Simulation summary

InGaNAs (space group P3m1), +3.6% uniaxial strain along [1-100]; PET-OMat-S (machine-learned potential); volume 19.6 Å³/atom
bismuth niobium oxide BiNbO<sub>4</sub> (space group Cmmm); PET-MAD-S 1.6 (machine-learned potential); volume 14.1 Å³/atom; vs measured: BiNbO4 (P-1): volume = 13.55 Å³/atom (diffraction)
Zn<sub>7</sub>S<sub>4</sub>Se<sub>3</sub> (space group R3m), R3m ordered phase, 29% dissimilar pairs; DFT-r2SCAN; volume 20.9 Å³/atom
ZnMnSeTe (space group R-3m), spins alternating (0001) planes; DFT-PBEsol (remark: doubtful); volume 21.1 Å³/atom
magnesium cadmium selenide MgCd<sub>4</sub>Se<sub>5</sub> (space group I-4m2), +1% [110] uniaxial strain; vdW-DF-cx; volume 28.5 Å³/atom
In3As2Sb (space group P3m1); DFT (LDA); volume 29.6 Å³/atom
lanthanum manganese oxide LaMnO<sub>3</sub> (space group R-3); PET-OMat-S (machine-learned potential) (remark: not the ground state); volume 12.4 Å³/atom; vs measured: LaMnO3 (Pnma): volume = 12.12 Å³/atom (diffraction)
cadmium zinc sulfide Cd<sub>2</sub>ZnS<sub>3</sub> (space group I-4m2), (001) biaxial strain, ε = -3%; Stillinger-Weber (force field); volume 22.2 Å³/atom
orthorhombic MgSiN2 (space group Pna21); DFT-PBE; volume 10.8 Å³/atom
MnBaPAs (space group I4/mmm); PET-OMat-S (machine-learned potential); volume 22.1 Å³/atom
Cd3SSeTe (space group Imm2, No. 44), +2% biaxial strain in the (001) plane; DFT-PBE; volume 30.8 Å³/atom
In4As3Sb (space group Amm2); DFT-PBEsol; volume 29.8 Å³/atom
indium oxide In<sub>2</sub>O<sub>3</sub> (space group C2/m); DFT-PBEsol (remark: doubtful: it relaxed to a cell whose proportions differ from the given one's by over 8%); volume 13.4 Å³/atom; vs measured: In2O3 (R-3c): volume = 12.61 Å³/atom (diffraction)
rock-salt LiF, at 2.5 GPa; DFT-r2SCAN; volume 7.7 Å³/atom; vs measured: LiF (Fm-3m) at ambient pressure: volume = 8.17 Å³/atom (diffraction)
TaSi3C4 (space group P3m1), -1.6% uniaxial strain along [0001]; DFT-PBE; volume 11.4 Å³/atom
Ni<sub>7</sub>PtGe<sub>7</sub>Si (space group Cm); MACE-MPA-0 (machine-learned potential); volume 13.9 Å³/atom
hexagonal La2O3 (space group P-3m1), +1% biaxial strain in the (0001) plane; PBE+D3(BJ); volume 16.6 Å³/atom; vs measured: unstrained La2O3 (Ia-3): volume = 18.62 Å³/atom (diffraction)
TaAl5 (space group R-3c), +1.5% uniaxial strain along [0001]; PET-OMat-S (machine-learned potential); volume 16.5 Å³/atom
Y-Ni-Ga compound YNiGa<sub>3</sub> (space group Cmmm); DFT-PBEsol; volume 17.6 Å³/atom
cesium platinum carbide Cs<sub>2</sub>PtC<sub>2</sub> (space group P-3m1); DFT (LDA); volume 26.9 Å³/atom; vs measured: volume = 28.71 Å³/atom (diffraction)
hexagonal close-packed Ni; DFT (LDA); volume 10.1 Å³/atom; vs measured: Ni (Fm-3m): volume = 10.94 Å³/atom (diffraction)
hafnium zirconium aluminum germanide Hf<sub>3</sub>Zr<sub>3</sub>AlGe (space group R-3); DFT-r2SCAN; volume 20.5 Å³/atom
indium nitride InN (space group F-43m); DFT-PBEsol; volume 15.8 Å³/atom; vs measured: InN (P63mc): volume = 15.39 Å³/atom (diffraction)
silver copper manganese antimonide AgCuMn<sub>2</sub>Sb<sub>2</sub> (space group P-4m2), (001) biaxial strain, ε = -0.75%; DFT-PBEsol; volume 17.4 Å³/atom
Sr2MgMoO6 (space group I4/m), +1.2% uniaxial strain along [100]; r²SCAN+D3(BJ); volume 12.2 Å³/atom; vs measured: unstrained Sr2MgMoO6 (P-1): volume = 12.29 Å³/atom (diffraction)
copper scandium gallium carbide CuScGaC<sub>2</sub> (space group P-4m2); SevenNet-0 (machine-learned potential); volume 13.4 Å³/atom
Au-Pd-In-Sn compound Au<sub>2</sub>PdInSn<sub>4</sub> (space group P2/m); DFT-PBEsol; volume 23.2 Å³/atom
indium aluminum phosphide InAl<sub>3</sub>P<sub>4</sub> (space group R3m); PET-MAD-S 1.6+D3(BJ) (machine-learned potential); volume 21.5 Å³/atom
gallium aluminum oxide Ga<sub>3</sub>AlO<sub>6</sub> (space group Cm), -1% [001] uniaxial strain; GFN1-xTB (tight binding); volume 11.0 Å³/atom
Si2CGe (space group Cm), +2.4% biaxial strain in the (010) plane; DFT-PBEsol; volume 15.2 Å³/atom
lithium tantalum niobium oxide Li<sub>2</sub>TaNbO<sub>6</sub> (space group R3), -1.2% [11-20] uniaxial strain; PET-OMat-S+D3(BJ) (machine-learned potential); volume 10.6 Å³/atom
Al<sub>2</sub>PSb (space group P-4m2); MACE-MPA-0 (machine-learned potential); volume 24.7 Å³/atom